Formula; Space group; System; observed; Method; Result
monoclinic ordered ZnS0.6Te0.4; C2; -; -; hybrid DFT (HSE06); theoretical lowest direct band-gap energy E_dir 2.471 eV
kesterite copper zinc germanium sulfide; I-4; +3% (110) biaxial strain, out-of-plane dimension fixed; unstrained Cu2ZnGeS4 (I-4): band gap = 2.25 eV (single crystal, spectroscopic ellipsometry at room temperature); PBE0-1/3; theoretical lowest direct band-gap energy E_dir 3.179 eV
MgZn3S4; P-43m; -4.5% biaxial strain in the (001) plane; -; DFT (r2SCAN); "E_strain 24.34 meV/atom; average in-plane stress (tensile positive) -4.398 GPa"
tetragonal SrTiPt; P4/nmm; -; -; SevenNet-l3i5 (machine-learned potential); "Voigt–Reuss–Hill shear modulus 7.69 GPa; modulus of elasticity (Hill average) 22.06 GPa; elastic stiffness coefficient c11 69.54 GPa; elastic stiffness coefficient c12 64.44 GPa; elastic stiffness coefficient c13 50.30 GPa; elastic stiffness coefficient c33 54.22 GPa"
orthorhombic InBiO4; Cmmm; +1.5% (001) biaxial strain, out-of-plane dimension fixed; -; r2SCAN+D3(BJ); "E_strain 5.963 meV/atom; average in-plane stress (tensile positive) 4.620 GPa"
Cs2SnCl5Br; I4mm; -; -; DFT (PBEsol); K_0 11 GPa
YAlWO6; P312; -; -; mBEEF; hole effective mass m_h* harmonically averaged over directions 1.921 mₑ
Ti3Nb; Cmcm; -; -; DFT (PBEsol); DOS within ~0.2 eV of E_F 1.301 states/eV per atom